DFT results

Compound  Space group  Theory  Remark  Result  observed
Ba2CuO2(BO3)  C2/m  r2SCAN  -  computed least direct gap 1.17 eV  -
SrB4O7  C2  HSE06  -  computed least direct gap 9.48 eV; density 3.98 g/cm³; energy above competing phases 8 meV/atom  SrB4O7 (Pmn21): density 4 g/cm³
BiPO4  Pnma  HSE06  -  computed least direct gap 5.22 eV; computed band gap with spin-orbit coupling 4.55 eV  BiPO4 (phase not stated): band gap 4.2 eV (approximate value)
TiO2  C2/c  HSE06  -  computed least direct gap 4.88 eV  TiO2 (anatase, I41/amd): smallest direct gap 3.5 eV
Mo2Fe2ZnO10  P3m1  r²SCAN+U  -  computed least direct gap 2.44 eV  -
Y2SrF8  C2/m  HSE06  -  computed least direct gap 9.50 eV  -
cotunnite HfO2  Pnma  HSE06  -  computed least direct gap 4.98 eV  HfO2 (monoclinic, P21/c): smallest direct gap 5.61 eV (powder, 300 K, diffuse reflectance)
TiGeNbTe4  P1  r²SCAN+rVV10  -  computed least direct gap 0.23 eV  -
AgTlF4  R-3m  HSEsol  -  computed least direct gap 1.66 eV; computed band gap with spin-orbit coupling 1.53 eV; density 7.63 g/cm³; energy above competing phases -2 meV/atom  -
Gd2Cr2O7  I41/a  r²SCAN+U  -  computed least direct gap 0.56 eV  -
WSe3  P3  r²SCAN+rVV10  -  computed least direct gap 0.76 eV  -
WAlO4  C2/m  HSE06  -  computed least direct gap 2.39 eV  -
CuZr2N3  P63/mmc  HSE06  -  computed least direct gap 2.68 eV  -
V2O5  C2/c  HSE06  -  computed least direct gap 2.99 eV  V2O5 (Pmmn): smallest direct gap 2.3 eV (powder, diffuse reflectance)
Be13Si3B6C2  I-43m  HSE06  -  computed least direct gap 0.94 eV  -
CrHo2O5  Pnma  r²SCANh  4f levels left out  computed least direct gap 2.25 eV  -
Ta2HgSrO7  Imma  HSE06  -  computed least direct gap 4.59 eV; density 8.61 g/cm³; energy above competing phases -10 meV/atom  -
Ba5B29O4  C2  r2SCAN  -  computed least direct gap 0.09 eV  -
SbBrCl6  C2/m  optB86b-vdW  -  computed least direct gap 1.21 eV  -
Sr2LaTaO6  P21/c  HSE06  -  computed least direct gap 5.50 eV; computed band gap with spin-orbit coupling 5.30 eV  -
theta-Al2O3  -  r²SCAN+U  -  computed least direct gap 5.85 eV  Al2O3 (α, R-3c): band gap 8.8 eV (300 K)
CuMnBaAsTe  P4/nmm  HSE06  -  computed least direct gap 1.06 eV; computed band gap with spin-orbit coupling 0.90 eV  -
Al11As7Te6  F-43m  HSE06  -  computed least direct gap 2.12 eV; computed band gap with spin-orbit coupling 1.82 eV; density 4.04 g/cm³; energy above competing phases 34 meV/atom  -
Mg2TeSe  Pna21  HSE06  -  computed least direct gap 3.36 eV; density 3.55 g/cm³  -